Sn2O(C4O4)·H2O (C2/m): calculated and measured properties

Volume
- calculated, r2SCAN+rVV10: 12.24 Å³/atom
- experiment: 12.73 Å³/atom (diffraction)